Calculated properties

r²SCAN gives orthorhombic B4AlSb3As2 (No. 44) a volume of 18.1 Å³/atom.
PBEsol gives TlAsSe2 (R3m) a volume of 24.8 Å³/atom. In the lab, TlAsSe2 (P21/c) shows a volume of 27.29 Å³/atom (293 K, diffraction).
HISS gives tetragonal CuBaGe3 (No. 107) a volume of 21.1 Å³/atom.
PBEsol gives orthorhombic GaZn2AgBa (No. 44) (P = 2 GPa) a volume of 21.1 Å³/atom.
rMS-RPBEl gives Ga2Al3N5 (R3m) a volume of 11.0 Å³/atom.
LDA gives triclinic VCsOBrCl3 (No. 1) ((100) biaxial strain, ε = -2%) a volume of 24.6 Å³/atom.
HSE06 gives monoclinic W3Si2Ge4 (No. 5) a volume of 14.4 Å³/atom.
PET-OMAD-S (machine-learned potential) predicts that HfZrZnIn (P4mm) has a volume of 19.3 Å³/atom.
GFN1-xTB (tight binding) predicts that trigonal HfTi5N6 (No. 164) has a volume of 9.3 Å³/atom.
Hartree-Fock+SOC gives orthorhombic HfS2 (hafnium disulphide) (No. 60) a volume of 23.7 Å³/atom.
HSE03 predicts that orthorhombic AlHf2Si2 (No. 71) ((010) biaxial strain, ε = -0.8%) has a volume of 16.6 Å³/atom.
LDA gives monoclinic MgSnO3 (magnesium metastannate) (No. 11) a volume of 12.8 Å³/atom.
LDA gives TaAl2 (P6/mmm) a volume of 15.5 Å³/atom.
rVV10 predicts that trigonal ordered Zn0.5Cd0.5Te (No. 156) has a volume of 35.5 Å³/atom.
r²SCAN gives tetragonal MgGeP2 (magnesium germanium diphosphide) (No. 122) a volume of 22.0 Å³/atom.
MS1 gives Hf3ZrGe4Sb4 (I4mm) a volume of 20.4 Å³/atom.